Simulation summary

At the PBEsol level, Ba2HfOS3 [Immm] (remark: without LO-TO splitting) shows a highest-frequency Γ mode without LO–TO splitting of 395 cm-1.
According to EAM (force field), CuCo$_3$Ta$_2$ [R$\bar{3}$m] (+2.25% shear, axes [0001] and [1$\bar{1}$00]) has an E(ε) − E(0) of 1.323 meV per atom and a tangential stress of 1.443 GPa.
At the PBEsol level, γ-nickel orthosilicate shows a net magnetic moment μ of 0.57 μ_B/atom.
When SiO2 (P3221) is measured, the shear modulus is 44.3 GPa (295 K, Voigt-Reuss-Hill average of measured elastic constants), the Young's modulus is 76 GPa (quartz, single crystal, whisker, tensile along whisker axis), the C11 is 86.6 GPa (quartz, single crystal), the C12 is 6.99 GPa (quartz, single crystal, constant electric field), the C13 is 11.9 GPa (α-quartz, 298 K, constant electric field) and the C33 is 107.2 GPa (alpha quartz, single crystal). At the r²SCAN level, α-quartz silica shows a G$_{VRH}$ of 44.36 GPa, a polycrystalline Young's modulus (Hill) of 95.94 GPa, a c$_{11}$ of 86.04 GPa, a c$_{12}$ of 7.77 GPa, a c$_{13}$ of 12.89 GPa and a c$_{33}$ of 107.3 GPa.
At the PET-MAD-S 1.6 (machine-learned potential) level, SnKH [P2$_1$/m] shows a formation energy per atom of -0.28 eV per atom.
According to r2SCAN+rVV10, ordered Mo$_{0.75}$W$_{0.25}$SSe [P1] has a MoSSe–WSSe mixing energy (Cm endmembers as reference) of -1.73 meV per atom.
Experimentally, unstrained BAs (F-43m) has a volume of 13.63 Å³/atom (diffraction). At the PBEsol level, cubic boron arsenide [F$\bar{4}$3m] ((110) biaxial strain, ε = -1%) shows an atomic volume of 13.4 A^3/atom.
At the r²SCAN level, K2SrCd2S4 [C2/m] shows a mass per unit volume of 3.460 g/cc, an average nearest-neighbor distance of 2.745 angstrom, a lattice parameter a of 16.09 angstrom, a b lattice parameter of 4.220 angstrom, a unit-cell edge length c of 7.840 angstrom and a ∠(a, c) of the conventional cell of 110.7 degrees.
At the r²SCAN level, RuMo$_2$NbN$_4$ [P3m1] shows a formation energy per atom of -0.44 eV per atom.
According to LDA, Zn$_2$RuLa$_3$ [P4/mmm] ((001) biaxial strain, ε = -0.8%) has an electronic DOS in a window of about ±0.2 eV centered on the Fermi energy of 1.103 states/eV per atom.
According to HSEsol, PtS2 [P63mc] has a theoretical minimum direct energy gap of 1.841 eV.
According to HSE06, GaZnCd$_4$ [P4/mmm] has a lowest optical-branch frequency at the BZ center (negative for an imaginary mode) of 17.60 cm-1.
At the r²SCAN level, CuAu$_2$FrSe$_2$ [C2/m] shows a lowest optical-branch frequency at the BZ center (negative for an imaginary mode) of 34.80 cm-1, an average high-frequency dielectric constant of 5.304 and a mean long-wavelength refractive index of 2.303.
At the PBEsol level, Sc2S [P4/nmm] shows an atomic volume of 20.0 A^3/atom.
According to PBEsol, InHg$_2$CuS$_4$ [Cm] (at the lattice parameters of CuHg$_2$InSe$_4$) has an average nearest-neighbor distance of 2.491 angstrom and a mean S-site bond distance (CN = 4) of 2.582 angstrom.
At the HSE06+D3 level, GaBrI$_2$ [C2/m] (under 3 GPa) shows a theoretical bandgap energy of 3.30 eV.